1. ZnHgSeTe [P3m1], constrained to the CdHgSeTe lattice: PET-OMat-S (machine-learned potential) stiffness matrix element C44 14.26 GPa, Poisson's ratio from the Hill-averaged bulk and shear moduli 0.271, longitudinal sound speed in the polycrystalline material 2.657 km/s, transverse elastic wave velocity in the polycrystal 1.490 km/s, θ<sub>D</sub> from elastic constants 153.2 K
2. Ta2VN3 [R32]: SevenNet-l3i5 (machine-learned potential) stiffness matrix element C44 115.4 GPa, Poisson's ratio from the Hill-averaged bulk and shear moduli 0.288, longitudinal sound speed in the polycrystalline material 5.921 km/s, transverse elastic wave velocity in the polycrystal 3.232 km/s, θ<sub>D</sub> from elastic constants 492.0 K
3. wurtzite CdS [P6<sub>3</sub>mc]: Stillinger-Weber (force field) stiffness matrix element C44 39.02 GPa, Poisson's ratio from the Hill-averaged bulk and shear moduli 0.222, longitudinal sound speed in the polycrystalline material 4.915 km/s, transverse elastic wave velocity in the polycrystal 2.939 km/s, θ<sub>D</sub> from elastic constants 331.9 K [measured: C44 14.9 GPa (hexagonal, single crystal, constant electric field), Poisson's ratio 0.38 (hexagonal, polycrystal, 293 K), longitudinal speed of sound 4.47 km/s, transverse speed of sound 1.8 km/s (hexagonal, point group 6mm, single crystal, shear mode), Debye temperature 215 K (hexagonal)]
4. CdAl<sub>4</sub>As<sub>4</sub>S [R3m]: PET-OMat-S (machine-learned potential) stiffness matrix element C44 30.04 GPa, Poisson's ratio from the Hill-averaged bulk and shear moduli 0.269, longitudinal sound speed in the polycrystalline material 5.353 km/s, transverse elastic wave velocity in the polycrystal 3.008 km/s, θ<sub>D</sub> from elastic constants 345.6 K
5. LuAl3C3 [P63/mmc], on the lattice of ScAl3C3: PET-MAD-S 1.6 (machine-learned potential) stiffness matrix element C44 165.6 GPa, Poisson's ratio from the Hill-averaged bulk and shear moduli 0.167, longitudinal sound speed in the polycrystalline material 7.969 km/s, transverse elastic wave velocity in the polycrystal 5.040 km/s, θ<sub>D</sub> from elastic constants 728.8 K
6. NiPd [P-6m2]: EAM (force field) stiffness matrix element C44 34.74 GPa, Poisson's ratio from the Hill-averaged bulk and shear moduli 0.363, longitudinal sound speed in the polycrystalline material 4.541 km/s, transverse elastic wave velocity in the polycrystal 2.103 km/s, θ<sub>D</sub> from elastic constants 297.9 K
7. Pt: PW91 stiffness matrix element C44 61.43 GPa, Poisson's ratio from the Hill-averaged bulk and shear moduli 0.399, longitudinal sound speed in the polycrystalline material 3.929 km/s, transverse elastic wave velocity in the polycrystal 1.610 km/s, θ<sub>D</sub> from elastic constants 216.4 K [measured: C44 76.5 GPa (single crystal, 300 K), Poisson's ratio 0.39 (298 K, annealed), longitudinal speed of sound 3.96 km/s (298 K), transverse speed of sound 1.713 km/s (298 K, quasi-isotropic), Debye temperature 240 K (fcc)]
8. IrNiSi<sub>4</sub> [R-3m]: PET-OMat-S (machine-learned potential) stiffness matrix element C44 37.32 GPa, Poisson's ratio from the Hill-averaged bulk and shear moduli 0.401, longitudinal sound speed in the polycrystalline material 5.394 km/s, transverse elastic wave velocity in the polycrystal 2.189 km/s, θ<sub>D</sub> from elastic constants 302.5 K
9. Li<sub>2</sub>TaSbO<sub>6</sub> [P4/m]: PET-OMat-S (machine-learned potential) stiffness matrix element C44 70.42 GPa
10. MoCoAl10 [R-3]: EAM (force field) (remark: doubtful: it relaxed to a cell whose proportions differ from the given one's by over 8%) stiffness matrix element C44 21.53 GPa
11. WMoGe<sub>2</sub>Si<sub>2</sub> [P4/mmm]: MACE-MPA-0 (machine-learned potential) stiffness matrix element C44 136.9 GPa, Poisson's ratio from the Hill-averaged bulk and shear moduli 0.197, longitudinal sound speed in the polycrystalline material 6.660 km/s, transverse elastic wave velocity in the polycrystal 4.091 km/s, θ<sub>D</sub> from elastic constants 550.8 K
12. Ta5Nb5Si6 [I-4]: MACE-MPA-0 (machine-learned potential) stiffness matrix element C44 134.9 GPa, Poisson's ratio from the Hill-averaged bulk and shear moduli 0.280, longitudinal sound speed in the polycrystalline material 6.614 km/s, transverse elastic wave velocity in the polycrystal 3.659 km/s, θ<sub>D</sub> from elastic constants 481.8 K
13. D022 TiAl<sub>3</sub> [I4/mmm]: PET-MAD-S 1.6 (machine-learned potential) stiffness matrix element C44 100.2 GPa, Poisson's ratio from the Hill-averaged bulk and shear moduli 0.157, longitudinal sound speed in the polycrystalline material 7.920 km/s, transverse elastic wave velocity in the polycrystal 5.052 km/s, θ<sub>D</sub> from elastic constants 660.9 K [measured: C44 92 GPa (tetragonal, single crystal), Poisson's ratio 0.18, Debye temperature 681 K (single crystal, 295 K, from elastic constants, ultrasonic velocities)]
14. TiWS<sub>3</sub>Se [P3m1]: GFN1-xTB (tight binding) stiffness matrix element C44 5.60 GPa, Poisson's ratio from the Hill-averaged bulk and shear moduli 0.324
15. LiPdGa<sub>2</sub> [Fm-3m], under 5 GPa pressure: rev-vdW-DF2 stiffness matrix element C44 73.87 GPa, Poisson's ratio from the Hill-averaged bulk and shear moduli 0.367
16. TiCo<sub>2</sub>Al<sub>2</sub> [I4/mmm]: EAM (force field) stiffness matrix element C44 55.04 GPa, Poisson's ratio from the Hill-averaged bulk and shear moduli 0.345, longitudinal sound speed in the polycrystalline material 5.366 km/s, transverse elastic wave velocity in the polycrystal 2.611 km/s, θ<sub>D</sub> from elastic constants 358.7 K
17. MgO [P6<sub>3</sub>mc], constrained to the ZnO lattice: SevenNet-l3i5 (machine-learned potential) stiffness matrix element C44 42.68 GPa, Poisson's ratio from the Hill-averaged bulk and shear moduli 0.314, longitudinal sound speed in the polycrystalline material 8.063 km/s, transverse elastic wave velocity in the polycrystal 4.196 km/s, θ<sub>D</sub> from elastic constants 604.0 K [measured: unstrained MgO (Fm-3m): longitudinal speed of sound 9.65 km/s (295 K, Voigt-Reuss-Hill average of measured elastic constants), Debye temperature 945 K (300 K, from elastic constants); unstrained MgO (rock salt, Fm-3m): Poisson's ratio 0.18 (293 K), transverse speed of sound 6.014 km/s (300 K, Hill average of single-crystal constants, ultrasonic pulse)]
18. LiInSe<sub>2</sub> [P3m1]: DFT (PBEsol) stiffness matrix element C44 7.91 GPa, Poisson's ratio from the Hill-averaged bulk and shear moduli 0.335, longitudinal sound speed in the polycrystalline material 3.199 km/s, transverse elastic wave velocity in the polycrystal 1.593 km/s, θ<sub>D</sub> from elastic constants 180.5 K [measured: LiInSe2 (Pna21): Debye temperature 265 K (calorimetric, adiabatic microcalorimetry from 2 K)]
19. Ni2InSb [Fm-3m]: DFT (PBEsol) stiffness matrix element C44 5.74 GPa, Poisson's ratio from the Hill-averaged bulk and shear moduli 0.465, longitudinal sound speed in the polycrystalline material 3.806 km/s, transverse elastic wave velocity in the polycrystal 0.972 km/s, θ<sub>D</sub> from elastic constants 132.1 K
20. KCuAs [P6<sub>3</sub>/mmc]: SevenNet-l3i5 (machine-learned potential) stiffness matrix element C44 11.03 GPa
21. InGaAs<sub>2</sub> [P3m1]: DFT (PBEsol) (remark: doubtful) stiffness matrix element C44 26.20 GPa, Poisson's ratio from the Hill-averaged bulk and shear moduli 0.285, theoretical Vickers hardness (H<sub>v</sub>, empirical model) 4.558 GPa, longitudinal sound speed in the polycrystalline material 4.291 km/s, transverse elastic wave velocity in the polycrystal 2.352 km/s, θ<sub>D</sub> from elastic constants 265.5 K
22. InGaP2 [P-4m2], on the lattice of InGaAs2: DFT (PBE) stiffness matrix element C44 37.81 GPa, Poisson's ratio from the Hill-averaged bulk and shear moduli 0.115, longitudinal sound speed in the polycrystalline material 4.389 km/s, transverse elastic wave velocity in the polycrystal 2.894 km/s, θ<sub>D</sub> from elastic constants 315.9 K
23. Mg<sub>2</sub>SnGeO<sub>6</sub> [R3]: rigid-ion Morse (force field) stiffness matrix element C44 84.34 GPa, Poisson's ratio from the Hill-averaged bulk and shear moduli 0.287, longitudinal sound speed in the polycrystalline material 7.402 km/s, transverse elastic wave velocity in the polycrystal 4.044 km/s, θ<sub>D</sub> from elastic constants 612.5 K
24. NaLaSbI [P4/mmm]: PET-OMat-S (machine-learned potential) stiffness matrix element C44 10.50 GPa, Poisson's ratio from the Hill-averaged bulk and shear moduli 0.285, longitudinal sound speed in the polycrystalline material 3.482 km/s, transverse elastic wave velocity in the polycrystal 1.909 km/s, θ<sub>D</sub> from elastic constants 193.3 K